Computed values

Within LAK, the barium cobalt arsenide BaCo2As2 in I4/mmm, no. 139 is found to have a calculated band gap of 0.00 eV. In the lab, it shows a band gap of 0 eV (metallic, no gap). Within GW (G0W0 from PBEsol), the yttrium scandium oxide YScO3 in P63/mmc, no. 194 (+1.6% uniaxial strain along [1-100]) is found to have a calculated band gap of 5.38 eV. As measured, YScO3 (phase not stated) has a band gap of 5.8 eV (film, co-sputtered on Ge). InGaAl2O6 in P-3m1 was studied in GW (G0W0 from PBE), where its calculated band gap equals 4.57 eV. Within vdW-DF-cx, the Ru-Rh-Al compound Ru3Rh2Al5 in P4/mmm, no. 123 is found to have a calculated band gap of 0.00 eV.